Simulation summary

BeAu2 (space group #139) by DFT-PBE (remark: without LO-TO splitting) → highest optical phonon frequency at Γ 346 cm-1
Sb2O2ClBr, two-dimensional (2D) nanosheet, uniaxial strain of +4.8% in the sheet plane, transverse to the shortest primitive vector, no Poisson relaxation by DFT-PBEsol → ionisation energy 6.66 eV
W2MoSnS8 (space group #187) by PBE+D3(BJ) → cell volume per atom 18.4 A^3/atom
cubic LaAlO3 (space group Pm-3m), +2% biaxial strain in the (001) plane by PET-MAD-S 1.6 (machine-learned potential) → cell volume per atom 11.1 A^3/atom; vs expt.: unstrained LaAlO3 (Pm-3m): volume 11.08 Å³/atom (diffraction)
Ge2SSe, two-dimensional (2D) nanosheet by WC → calculated band gap Eg 1.15 eV
InGaAsSb (space group Pmm2) by DFT (LDA) → cell volume per atom 27.7 A^3/atom
Ge4SSe3 (space group #6), -1% [001] uniaxial strain by DFT (LDA) → effective mass of electrons 0.22 m_0
alpha-Si3N4 by DFT-PBEsol → lattice constant a 7.795 Å, c lattice constant 5.650 Å, crystal density 3.134 g/cm³, nearest-neighbor distance averaged over all atoms 1.737 Å, minimum first-shell coordination distance d_min of Si 1.731 Å, distance from Si to its farthest first-shell neighbor 1.758 Å; vs expt.: a = 7.818, c = 5.591 Å (α, single crystal, X-ray diffraction), density 3.196 g/cm³ (α)
PbMnTe2 (space group #12) by DFT-PBE → crystal density 7.286 g/cm³, nearest-neighbor distance averaged over all atoms 3.009 Å, lattice constant a 7.514 Å, lattice constant b 4.319 Å, c lattice constant 7.692 Å, conventional-cell β 109.2 degrees
K5AuAs2 (space group #194), +1.6% equibiaxial strain in (10-10) by DFT-PBEsol (remark: doubtful: the gap is so narrow that the bands may be inverted) → harmonic mean of the directional hole effective masses 2.287 m_0
MnFePtNi (space group #47), -3% [100] uniaxial strain by DFT (LDA) → density of electronic states g(E) within roughly 0.2 eV on either side of the Fermi level 1.228 states/eV per atom, near-EF spin polarization -32.10 %, largest atomic spin magnetic moment 3.096 Bohr magnetons
Li2BaI4 (space group #111) by LAK (remark: doubtful: it includes the strain energy of another functional's geometry) → enthalpy of formation -1.67 eV per atom